With GFN1-xTB (tight binding), we obtain for SnSi11 [P3m1, trigonal] ((0001) in-plane biaxial strain of -1.5%) a D(E) averaged from about 0.4 eV below to about 0.4 eV above E_F of 0.122 states/eV per atom, a total energy per atom referenced to zero strain of 5.659 meV/atom and an average in-plane stress (tensile positive) of -2.523 GPa. With PBE+D3(BJ), we obtain for ZnCuIn4O8 [F-43m, cubic] a D(E) averaged from about 0.4 eV below to about 0.4 eV above E_F of 0.257 states/eV per atom, a spin polarization P close to the Fermi level of -74.53 % and a highest spin moment of any atom of 0.588 Bohr magnetons. With DFT-LDA, we obtain for Li3Ru3PdO8 [R-3m] a D(E) averaged from about 0.4 eV below to about 0.4 eV above E_F of 0.477 states/eV per atom, a spin polarization P close to the Fermi level of -47.13 % and a highest spin moment of any atom of 0.872 Bohr magnetons. Calculations on platinum diphosphide (PtP2) [P-3m1, trigonal] with r2SCAN+rVV10 yield a D(E) averaged from about 0.4 eV below to about 0.4 eV above E_F of 0.349 states/eV per atom. Calculations on Hf3Ti2Se6Te4 [P3m1, trigonal] with PBE+D3(BJ) yield a D(E) averaged from about 0.4 eV below to about 0.4 eV above E_F of 0.293 states/eV per atom. Calculations on HgSTe4 [Pmmn, orthorhombic] with GGA-PBEsol (remark: doubtful) yield a D(E) averaged from about 0.4 eV below to about 0.4 eV above E_F of 0.638 states/eV per atom. Calculations on HfNb3O8 [Pmmm, orthorhombic] ((001)-plane biaxial strain: +1.6%, cell clamped out of plane) with GGA-PBEsol yield a D(E) averaged from about 0.4 eV below to about 0.4 eV above E_F of 0.486 states/eV per atom, a total energy per atom referenced to zero strain of 10.59 meV/atom and an average in-plane stress (tensile positive) of 8.988 GPa. With GGA-PBE, we obtain for HfTa3O8 [R-3, rhombohedral] (at a pressure of 4.5 GPa) a D(E) averaged from about 0.4 eV below to about 0.4 eV above E_F of 0.627 states/eV per atom. With revPBE, we obtain for NbSn3S8 [R-3m] (remark: doubtful) a D(E) averaged from about 0.4 eV below to about 0.4 eV above E_F of 0.301 states/eV per atom. With GGA-PBEsol, we obtain for Ti2Te3 [P-31c, trigonal] (under uniaxial strain of -0.8% in the [0001] direction) a D(E) averaged from about 0.4 eV below to about 0.4 eV above E_F of 0.697 states/eV per atom, a total energy per atom referenced to zero strain of 0.461 meV/atom and a uniaxial tensile stress (negative in compression) of -0.600 GPa. With GGA-PBEsol, we obtain for Ru2PtAg [P3m1] a D(E) averaged from about 0.4 eV below to about 0.4 eV above E_F of 0.683 states/eV per atom. Calculations on NbW3S4Se4 [Pm, monoclinic] (under uniaxial strain of +0.75% in the [010] direction) with r2SCAN+D3(BJ) yield a D(E) averaged from about 0.4 eV below to about 0.4 eV above E_F of 0.229 states/eV per atom, a total energy per atom referenced to zero strain of 0.634 meV/atom and a uniaxial tensile stress (negative in compression) of 1.426 GPa. With GGA-PBE, we obtain for PtNi3HfSi [P3m1, trigonal] a D(E) averaged from about 0.4 eV below to about 0.4 eV above E_F of 0.661 states/eV per atom. Calculations on Co3Al2GeO8 [Imm2, orthorhombic] (under uniaxial strain of -2.25% in the [100] direction) with r²SCAN (remark: doubtful) yield a D(E) averaged from about 0.4 eV below to about 0.4 eV above E_F of 0.282 states/eV per atom, a spin polarization P close to the Fermi level of -46.76 %, a total energy per atom referenced to zero strain of 3.439 meV/atom and a uniaxial tensile stress (negative in compression) of -4.897 GPa. With TPSS, we obtain for LiTi2Te4 [Fd-3m, cubic] (remark: doubtful) a D(E) averaged from about 0.4 eV below to about 0.4 eV above E_F of 0.558 states/eV per atom and a spin polarization P close to the Fermi level of 64.22 %. With PW91, we obtain for Ga7CCl12 [R-3] (at 8 GPa) a D(E) averaged from about 0.4 eV below to about 0.4 eV above E_F of 0.163 states/eV per atom. With GGA-PBEsol, we obtain for TaCoCu [Cmcm, orthorhombic] ([001], [010] shear strain component = +4.5%) a D(E) averaged from about 0.4 eV below to about 0.4 eV above E_F of 1.186 states/eV per atom, a spin polarization P close to the Fermi level of -3.07 %, a highest spin moment of any atom of 0.901 Bohr magnetons, a total energy per atom referenced to zero strain of 6.451 meV/atom and a shear stress σ_s of 3.632 GPa. With GGA-PBEsol, we obtain for TiMo2SnSe8 [C2/m, monoclinic] (-3% [001] uniaxial strain, lateral dimensions fixed) a D(E) averaged from about 0.4 eV below to about 0.4 eV above E_F of 0.489 states/eV per atom, a total energy per atom referenced to zero strain of 3.922 meV/atom and a uniaxial tensile stress (negative in compression) of -2.005 GPa. Calculations on Sn2Re2S7Se [Pm] with PBE+D3(BJ) yield a D(E) averaged from about 0.4 eV below to about 0.4 eV above E_F of 0.363 states/eV per atom. With r²SCAN, we obtain for Pt4GeSi [Pmmn, orthorhombic] (using the Ni4GeSi cell parameters) a D(E) averaged from about 0.4 eV below to about 0.4 eV above E_F of 0.325 states/eV per atom. With GGA-PBE, we obtain for Al3O4 [Fd-3m, cubic] (remark: doubtful) a D(E) averaged from about 0.4 eV below to about 0.4 eV above E_F of 0.234 states/eV per atom. Calculations on SbB7P8 [P-6m2, hexagonal] with PBE+D3(BJ) yield a D(E) averaged from about 0.4 eV below to about 0.4 eV above E_F of 0.199 states/eV per atom. Calculations on HfPtPd2Ge2 [P2/m, monoclinic] ([100], [010] shear strain component = +1.2%) with GGA-PBE yield a D(E) averaged from about 0.4 eV below to about 0.4 eV above E_F of 0.558 states/eV per atom, a total energy per atom referenced to zero strain of 0.278 meV/atom and a shear stress σ_s of 0.446 GPa. With DFT-LDA, we obtain for Fe2SnSi [P-6m2, hexagonal] a D(E) averaged from about 0.4 eV below to about 0.4 eV above E_F of 0.922 states/eV per atom, a spin polarization P close to the Fermi level of -56.53 % and a highest spin moment of any atom of 1.250 Bohr magnetons. Calculations on Al8C3Ge3 [C2/m, monoclinic] (using the Al8C3Si3 cell parameters) with PW91 yield a D(E) averaged from about 0.4 eV below to about 0.4 eV above E_F of 0.221 states/eV per atom. With GGA-PBE, we obtain for MnPtAs [P-62m, hexagonal] (NM calculation) (remark: doubtful) a D(E) averaged from about 0.4 eV below to about 0.4 eV above E_F of 1.689 states/eV per atom. With MS2, we obtain for La4Mn3FeSi4 [I-42m, tetragonal] (remark: doubtful) a D(E) averaged from about 0.4 eV below to about 0.4 eV above E_F of 0.688 states/eV per atom, a spin polarization P close to the Fermi level of -44.60 % and a highest spin moment of any atom of 2.691 Bohr magnetons. Calculations on RuCo3Si8 [R-3m, rhombohedral] (at a pressure of 4 GPa) with r²SCAN yield a D(E) averaged from about 0.4 eV below to about 0.4 eV above E_F of 0.312 states/eV per atom. Calculations on iron digermanide (FeGe2) [Fmmm, orthorhombic] with GGA-PBEsol yield a D(E) averaged from about 0.4 eV below to about 0.4 eV above E_F of 0.465 states/eV per atom and a highest spin moment of any atom of 1.283 Bohr magnetons. Experiment gives FeGe2 (tetragonal Al2Cu type, I4/mcm) an ordered moment of 1.2 μB (for Fe). With DFT-LDA, we obtain for Hf3Ti2Si3 [P63/mcm, hexagonal] a D(E) averaged from about 0.4 eV below to about 0.4 eV above E_F of 0.555 states/eV per atom. With r2SCAN+rVV10, we obtain for TaNbN2 [C2, monoclinic] ((010)-plane biaxial strain: +1%, cell clamped out of plane) a D(E) averaged from about 0.4 eV below to about 0.4 eV above E_F of 0.120 states/eV per atom. Calculations on WReS4 [P-3m1, trigonal] with GGA-PBEsol (remark: doubtful) yield a D(E) averaged from about 0.4 eV below to about 0.4 eV above E_F of 0.442 states/eV per atom.